Computed values

crystal & space group & theory & volume per atom [Å3/atom] & experiment \\
\hline
Cd$_2$OF$_2$ & #15 & rev-vdW-DF2 & 15 & - \\
defect chalcopyrite CdIn2Te4 & I-4 & r2SCAN+rVV10 & 35 & volume 34.10 Å³/atom (diffraction) \\
B2 YZn & Pm-3m & PBE & 23 & volume 22.56 Å³/atom (diffraction) \\
CsC$_4$Bi & #164 & PBEsol & 22 & - \\